15R-ZnS by PBEsol -> lowest optical phonon at the zone centre (negative if imaginary) 48.17 cm⁻¹, mean electronic relative permittivity 6.071, long-wavelength refractive index (mean over directions) 2.464, birefringence (extraordinary less ordinary index) 0.011; vs expt.: ZnS (F-43m): refractive index 2.1934 (polycrystal, at 10500 nm, 295 K); ZnS (wurtzite, P63mc): size of the birefringence 0.004 (single crystal, at 1400 nm); ZnS (zincblende, F-43m): electronic permittivity 5.35
rhombohedral La2LuAlO6 in R3, no. 146 by MACE-MPA-0 (machine-learned potential) -> lowest optical phonon at the zone centre (negative if imaginary) 117.7 cm⁻¹
rhombohedral ScGa2AlS6 in R3, no. 146 by MACE-MPA-0 (machine-learned potential) -> lowest optical phonon at the zone centre (negative if imaginary) 63.16 cm⁻¹
cubic AlB3P4 in P-43m, no. 215, [111] axis strained uniaxially by +0.5% by PBEsol -> lowest optical phonon at the zone centre (negative if imaginary) 207.8 cm⁻¹
tetragonal HfSiGe2 in P-4m2, no. 115 by PET-OMAD-S (machine-learned potential) -> lowest optical phonon at the zone centre (negative if imaginary) 46.07 cm⁻¹
rhombohedral Sn3SiO8 in R-3, no. 148 by MACE-MPA-0 (machine-learned potential) -> lowest optical phonon at the zone centre (negative if imaginary) 88.56 cm⁻¹
orthorhombic SrCaPI in Pmm2, no. 25 by PBEsol -> lowest optical phonon at the zone centre (negative if imaginary) 32.58 cm⁻¹
orthorhombic Fe2CoPtNi4 in Pmm2, no. 25 by EAM (force field) -> lowest optical phonon at the zone centre (negative if imaginary) 112.1 cm⁻¹
In2PAs in P-4m2 by PET-OMAD-S (machine-learned potential) -> lowest optical phonon at the zone centre (negative if imaginary) 58.38 cm⁻¹
rhombohedral Mg2AsBr in R3m, no. 160 by PBE+D3(BJ) -> lowest optical phonon at the zone centre (negative if imaginary) 47.01 cm⁻¹
rhombohedral LaRu2BiO6 in R32, no. 155 by PET-OMat-S (machine-learned potential) -> lowest optical phonon at the zone centre (negative if imaginary) -148.1 cm⁻¹
orthorhombic Cu2SeCl2 in Pmmm, no. 47 by LDA -> lowest optical phonon at the zone centre (negative if imaginary) 14.16 cm⁻¹
ScAsSe2Te in R3m, on the lattice of ScSbSe2Te by r²SCAN+rVV10 -> lowest optical phonon at the zone centre (negative if imaginary) -31.33 cm⁻¹
cubic LiH in Fm-3m, no. 225, [111] axis strained uniaxially by +1.6% by PBEsol -> lowest optical phonon at the zone centre (negative if imaginary) 612.8 cm⁻¹, mean electronic relative permittivity 4.686, long-wavelength refractive index (mean over directions) 2.165, birefringence (extraordinary less ordinary index) 0.000; vs expt.: unstrained LiH (Fm-3m): refractive index 1.9847 (at 589.2 nm, 298 K, prism refraction); unstrained LiH (NaCl type, Fm-3m): electronic permittivity 3.6 (infrared reflectivity oscillator fit)
γ-CuBr in F-43m, no. 216, +3% biaxial strain parallel to (001) by PBEsol -> lowest optical phonon at the zone centre (negative if imaginary) 129.7 cm⁻¹
corundum-type In2O3 in R-3c, no. 167, +2% biaxial strain parallel to (0001) by PBEsol+D3(BJ) -> lowest optical phonon at the zone centre (negative if imaginary) 120.5 cm⁻¹